Calculated properties

Ti<sub>2</sub>AlC MAX phase (space group No. 194), uniaxial strain ε = -3% along [1-100]
functional: DFT-HSE06
near-Fermi-level density of states (DOS, window half-width ≈ 0.2 eV): 0.243 states/eV per atom
strain energy E<sub>s</sub>: 13.44 meV atom⁻¹
stress along the uniaxial loading direction (positive for tension): -10.34 GPa

Sr<sub>2</sub>RhMnN (space group No. 123)
functional: DFT-r2SCAN
formation energy per atom: -0.2 eV per atom

Pt<sub>3</sub>Ni<sub>5</sub> (space group No. 119)
functional: MACE-MPA-0 (machine-learned potential)
formation energy per atom: -0.1 eV per atom

Cd2Zn2STe3 (space group R3m)
functional: HLE17
theoretical bandgap: 0.8 eV

W<sub>5</sub>CoRu<sub>5</sub>Pt (space group No. 44), in the Nb<sub>5</sub>CoRu<sub>5</sub>Pt lattice
functional: DFT-PBEsol
near-Fermi-level density of states (DOS, window half-width ≈ 0.4 eV): 0.996 states/eV per atom
spin polarization P close to the Fermi level: -4.05 %
largest local spin magnetic moment μ<sub>spin</sub>: 0.947 μ_B

Li<sub>14</sub>Mn<sub>2</sub>O<sub>9</sub> (space group No. 147)
functional: PBEsol+U
largest local spin magnetic moment μ<sub>spin</sub>: 4.458 μ_B

Ir7Al3 (space group C2/m), +2% biaxial strain in the (010) plane, other dimensions held
functional: PET-OMat-S (machine-learned potential)
strain energy E<sub>s</sub>: 18.55 meV atom⁻¹
mean in-plane stress (negative in compression): 9.828 GPa

C₁₂H₁₀AgN₁₂ (space group P1̄, no. 2)
functional: r2SCAN+D3(BJ)
remark: doubtful: the cells may be in different spin or electronic states, so their differences needn't come from the stated change
theoretical bandgap: 0.0 eV

MnFe<sub>2</sub>PdPt<sub>2</sub> (space group No. 99)
functional: DFT-r2SCAN
remark: not the ground state
volume: 14 Å³/atom

Be<sub>2</sub>Cd<sub>3</sub>Se<sub>2</sub>Te<sub>3</sub> (space group No. 160)
functional: DFT-r2SCAN
theoretical lowest direct bandgap: 1.060 eV

InAl<sub>2</sub>As<sub>3</sub> (space group No. 8), Cm ordering
functional: SCAN0
median photon energy of the optical transitions: 5.772 eV

AlHf<sub>2</sub>NbO<sub>8</sub> (space group No. 119), (001)-plane biaxial strain: -1.6%
functional: DFT-HSE06
photon energy at which the absorption coefficient reaches 10 μm⁻¹: 5.626 eV
589 nm reflectivity: 11.04 %
589 nm refractive index: 1.995
k at 589 nm: 0.000
193 nm refractive index: 2.464
k at 193 nm: 0.395

Y<sub>2</sub>AgCd (space group No. 123), (001)-plane biaxial strain: +3.6%
functional: BLYP
near-Fermi-level density of states (DOS, window half-width ≈ 0.2 eV): 1.013 states/eV per atom
mean Fermi speed: 2.885 10⁵ m/s
mean in-plane stress (negative in compression): 2.343 GPa

MgLaNi<sub>2</sub>Bi<sub>2</sub> (space group No. 164)
functional: DFT-PBEsol
formation energy per atom: -0.4 eV per atom

SrAg2 (space group P6/mmm)
functional: HSE03
volume: 28 Å³/atom
measured: SrAg2 (Imma): volume = 25.57 Å³/atom (diffraction)

VNiGe (space group No. 187)
functional: BEEF-vdW
remark: doubtful: it includes the strain energy of another functional's geometry
formation energy per atom: -0.2 eV per atom

GeBiSbSe<sub>4</sub> (space group No. 6), Pm site ordering, fraction of unlike pairs = 56%
functional: r2SCAN+rVV10
calculated density: 6.380 g/cm³
avg. NN distance r<sub>NN</sub>: 2.745 Å
unit cell dimension a: 6.978 Å
cell parameter along the b axis: 4.029 Å
cell length c: 13.53 Å
conventional unit cell angle β: 100.1 degrees

PbSi<sub>4</sub> (space group No. 44), in the SnSi<sub>4</sub> lattice
functional: sX-LDA
theoretical bandgap: 0.0 eV

SrPbPI (space group No. 25), in the SrPbPBr lattice
functional: DFT-HSE06
theoretical bandgap: 0.6 eV

Ti<sub>6</sub>NiIn (space group No. 200), at a pressure of 1.5 GPa
functional: HISS
volume: 16 Å³/atom

Y2Zn2Tl (space group P4/mbm)
functional: HSEsol
theoretical bandgap: 0.0 eV

Zr<sub>3</sub>Ni<sub>2</sub>Si<sub>3</sub>Ge (space group No. 8)
functional: DFT-r2SCAN
near-Fermi-level density of states (DOS, window half-width ≈ 0.2 eV): 0.355 states/eV per atom

trinickel silicide (space group No. 225)
functional: DFT-r2SCAN
near-Fermi-level density of states (DOS, window half-width ≈ 0.2 eV): 0.639 states/eV per atom
mean Fermi speed: 4.730 10⁵ m/s

Ba2Cu2PAs (space group P-6m2)
functional: OFR2
volume: 23 Å³/atom

Ga<sub>3</sub>In<sub>3</sub>P<sub>2</sub>Sb<sub>4</sub> (space group No. 8), (001)-plane biaxial strain: +1.5%
functional: PET-OMat-S (machine-learned potential)
volume: 30 Å³/atom

Zr<sub>3</sub>Ir (space group No. 223), in the Nb<sub>3</sub>Ir lattice
functional: SOGGA
bulk modulus B<sub>0</sub>: 261 GPa

Ti<sub>2</sub>FeIr<sub>2</sub>CuGa<sub>2</sub> (space group No. 82)
functional: PET-OMat-S (machine-learned potential)
aggregate shear-wave velocity V<sub>S</sub>: 2.518 km s⁻¹
θ<sub>D</sub> from the mean sound velocity: 350.0 K

PbSi6C3Ge4 (space group Imm2)
functional: DFT-PBEsol
formation energy per atom: 0.3 eV per atom

Lu<sub>3</sub>NbO<sub>7</sub> (space group No. 62)
functional: DFT-r2SCAN
theoretical lowest direct bandgap: 3.243 eV
measured: Lu3NbO7 (alloy, Fm-3m): band gap = 3.8 eV (absorption edge in optical transmission)

iron monoxide (space group No. 186), in the CoO lattice
functional: PBEsol+DMFT
theoretical bandgap: 0.9 eV

TaPbC2 (space group P3m1)
functional: MACE-MPA-0 (machine-learned potential)
remark: doubtful: it includes the strain energy of another functional's geometry
formation energy per atom: 0.8 eV per atom

In2SeS (space group P-6m2), -1% biaxial strain in the (0001) plane
functional: SevenNet-l3i5+D3(BJ) (machine-learned potential)
volume: 28 Å³/atom